{"formula": "Ga3 Mg1", "sg": "Pm-3m, No. 221", "xc": "BLYP", "incompressibility [GPa]": 33}
{"formula": "Hg5 S4 Te1", "sg": "I-4m2, No. 119", "xc": "PET-OMat-S (machine-learned potential)", "incompressibility [GPa]": 45}
{"formula": "cubic magnesium silicide", "xc": "PBEsol", "incompressibility [GPa]": 57, "measured": "bulk modulus = 55 GPa"}
{"formula": "As1 S1 Sb3 Te5", "sg": "R3m, No. 160", "xc": "MACE-MPA-0+D3(BJ) (machine-learned potential)", "incompressibility [GPa]": 41}
{"formula": "B2 nickel monosilicide", "xc": "PET-OMat-S (machine-learned potential)", "incompressibility [GPa]": 172, "measured": "NiSi (Pnma): bulk modulus = 165 GPa (powder, 300 K, synchrotron X-ray diffraction in a diamond anvil cell)"}
{"formula": "C2 Cr1 Hf1", "sg": "P4/mmm, No. 123", "xc": "MACE-MPA-0 (machine-learned potential)", "remark": "not the ground state", "incompressibility [GPa]": 216}
{"formula": "Mg4 Se1 Sn1 Te4", "sg": "R3m, No. 160", "xc": "PET-OMAD-S (machine-learned potential)", "incompressibility [GPa]": 50}
{"formula": "Nb1 Si8 W3", "sg": "Cmmm, No. 65", "xc": "MACE-MPA-0 (machine-learned potential)", "incompressibility [GPa]": 285}
{"formula": "TiRu2NbO8", "sg": "Cmmm", "xc": "PET-OMat-S (machine-learned potential)", "incompressibility [GPa]": 214}
{"formula": "K1 Nb1 S3", "sg": "R3m, No. 160", "xc": "LDA", "incompressibility [GPa]": 68}
{"formula": "Na2 O4 Ta1 Zn1", "sg": "P-6m2, No. 187", "xc": "SevenNet-l3i5 (machine-learned potential)", "incompressibility [GPa]": 63}
{"formula": "Al2 Ga1 Ge1 Mn2", "sg": "P4mm, No. 99", "xc": "MACE-MPA-0 (machine-learned potential)", "incompressibility [GPa]": 95}
{"formula": "Ca2ScTaO6", "sg": "Pmm2", "xc": "MACE-MPA-0 (machine-learned potential)", "incompressibility [GPa]": 103}
{"formula": "NaCl-type silver(I) chloride", "xc": "PBE", "incompressibility [GPa]": 42, "measured": "bulk modulus = 43.9 GPa"}
{"formula": "GdGa3O6", "sg": "R3", "xc": "SevenNet-l3i5 (machine-learned potential)", "incompressibility [GPa]": 153}
{"formula": "Ru6AgNi", "sg": "P-6m2", "xc": "MACE-MPA-0 (machine-learned potential)", "incompressibility [GPa]": 269}
{"formula": "Be1 Cd2 Hg1 Te4", "sg": "Pmm2, No. 25", "xc": "MACE-MPA-0+D3(BJ) (machine-learned potential)", "incompressibility [GPa]": 46}
{"formula": "Fe3 Mn1 Ni1 Pt1", "sg": "P3m1, No. 156", "xc": "MACE-MPA-0 (machine-learned potential)", "incompressibility [GPa]": 162}
{"formula": "Cu3Au-type Pt3Ni", "xc": "BLYP", "incompressibility [GPa]": 194}
{"formula": "L12 Ni3Pt", "sg": "Pm-3m, No. 221", "xc": "optB86b-vdW", "incompressibility [GPa]": 219}
{"formula": "Al1 As3 Ga1 In1", "sg": "P3m1, No. 156", "xc": "PET-OMat-S (machine-learned potential)", "incompressibility [GPa]": 57}
{"formula": "As2 K2 Ti1", "sg": "Ibam, No. 72", "xc": "PET-OMAD-S (machine-learned potential)", "incompressibility [GPa]": 23}
{"formula": "InGa2P3", "sg": "I-4m2", "xc": "PBEsol", "incompressibility [GPa]": 78}
{"formula": "HfNbC2", "sg": "P4/mmm", "xc": "PET-MAD-S 1.6 (machine-learned potential)", "incompressibility [GPa]": 251}
{"formula": "Be3HgO4", "sg": "I-42m", "xc": "MACE-MPA-0 (machine-learned potential)", "incompressibility [GPa]": 152}
{"formula": "Pb1 Si1 Sn2", "sg": "R3m, No. 160", "xc": "PET-OMAD-S (machine-learned potential)", "incompressibility [GPa]": 42}
{"formula": "La1 Nb1 O8 Si2", "sg": "I-4m2, No. 119", "xc": "MACE-MPA-0+D3(BJ) (machine-learned potential)", "incompressibility [GPa]": 175}
{"formula": "O9 Pb3 Ti2 Zr1", "sg": "P4mm, No. 99", "xc": "MACE-MPA-0 (machine-learned potential)", "incompressibility [GPa]": 63}
{"formula": "Br5 Cl5 Cs2 Sn4", "sg": "Cm, No. 8", "xc": "PET-OMAD-S (machine-learned potential)", "incompressibility [GPa]": 13}
{"formula": "Fe2P-type barium chloride", "xc": "PBE+D3(BJ)", "incompressibility [GPa]": 37, "measured": "BaCl2 (Pnma): bulk modulus = 47.2 GPa"}
{"formula": "Ga2 In1 Sb3", "sg": "P6_3mc, No. 186", "xc": "SevenNet-l3i5+D3(BJ) (machine-learned potential)", "incompressibility [GPa]": 38}
{"formula": "Ge1 Hf1 Si3 W3", "sg": "Pm, No. 6", "xc": "PET-OMat-S (machine-learned potential)", "incompressibility [GPa]": 196}